- TaNb3C4 (Pm-3m, cubic): PET-MAD-S 1.6 (machine-learned potential) incompressibility 221 GPa
- TiMo3SSe7 (Pm, monoclinic): r²SCAN+D3(BJ) enthalpy of formation -0.8 eV per atom
- tetragonal urea (CH4N2O): HSE06+D3 calculated electronic band gap 6.7 eV; vs experiment: optical gap = 6.18 eV (optical data)
- Al5NAs2Sb2 (R3m): MS1 V/N 23 Å^3/atom
- InSnBi (Pnma, orthorhombic), (010) in-plane biaxial strain of +1.5%, no out-of-plane cell relaxation: DFT (r2SCAN) ⟨d_NN⟩ 3.200 Å, smallest first-neighbour distance of bismuth 3.164 Å, distance from Bi to its farthest first-shell neighbor 3.961 Å
- Na4ZnSb2 (R-3m, rhombohedral): PET-MAD-S 1.6+D3(BJ) (machine-learned potential) lowest q = 0 optical phonon frequency ν_opt (minus sign if imaginary) 14.51 cm⁻¹
- C10H8N2O2Se (P-1, triclinic): HSE06+D3(BJ) (remark: doubtful) harmonic mean of the directional hole effective masses 1.706 m0
- KAlTe2 (Cccm, orthorhombic): SCAN+rVV10 relative energy E_rel (reference: C2/c structure) 31.59 meV per atom
- ZrRhAl5 (P4/mmm): DFT (r2SCAN) incompressibility 123 GPa
- TiPdNi4 (F-43m, cubic): PET-OMat-S (machine-learned potential) lowest q = 0 optical phonon frequency ν_opt (minus sign if imaginary) 89.24 cm⁻¹
- KRb2Ag3BiSb (R3m, rhombohedral): DFT (r2SCAN) second-order elastic constant C13 11.71 GPa, second-order elastic constant C33 35.45 GPa, second-order elastic constant C44 8.88 GPa, Poisson's ratio ν_H in the Hill approximation 0.329, polycrystalline longitudinal sound velocity 2.317 km s⁻¹, aggregate shear-wave velocity V_S 1.169 km s⁻¹
- Zr2Hf2S7Se (Cm): MACE-MPA-0 (machine-learned potential) enthalpy of formation -1.5 eV per atom
- Cs3InF6 (I4/mmm, tetragonal): DFT-LDA enthalpy of formation -2.8 eV per atom
- CaScSeS (R3m, rhombohedral): hybrid DFT (HSE06) density of states within about 0.2 eV of the Fermi energy 0.345 states/eV per atom, avg. Fermi velocity v_F 6.056 10⁵ m/s
- Co2Pt2PdNi (P4mm, tetragonal): MACE-MPA-0 (machine-learned potential) incompressibility 210 GPa
- Ti3Mo4 (I4/mmm, tetragonal): hybrid DFT (HSE06) lowest q = 0 optical phonon frequency ν_opt (minus sign if imaginary) 81.34 cm⁻¹
- Tl2RuCl2Br4 (C2/m), -1.5% biaxial strain in the (010) plane: DFT (PBEsol) V/N 27 Å^3/atom
- VPd3 (P6_3/mmc, hexagonal), -0.75% biaxial strain parallel to (0001): hybrid DFT (HSE06) magnetization M 0.5 Bohr magnetons per atom
- AlGa3Sn4S4 (Pm), at 4.5 GPa: hybrid DFT (HSE06) calculated electronic band gap 0.0 eV
- CuGaSnSe4 (I-4), +1% biaxial strain in the (001) plane: DFT (r2SCAN) calculated electronic band gap 0.8 eV; vs experiment: unstrained CuGaSnSe4 (tetragonal): band gap = 1.42 eV
- Ba4SnH10 (I4/m, tetragonal): DFT (PBEsol) effective mass of electrons 0.69 m0
- Ba3SrNb2O9 (P-3m1, trigonal), +2.25% [0001]/[11-20] shear strain: DFT (r2SCAN) strain energy per atom 1.514 meV per atom, shearing stress (τ) 1.354 GPa
- MgLu3Rh3Zn2 (Amm2, orthorhombic): WC density of states within about 0.2 eV of the Fermi energy 0.500 states/eV per atom
- TlNiInF6 (P312, trigonal): DFT (PBEsol) (remark: doubtful: two programs disagree under PBEsol) effective mass of electrons 3.11 m0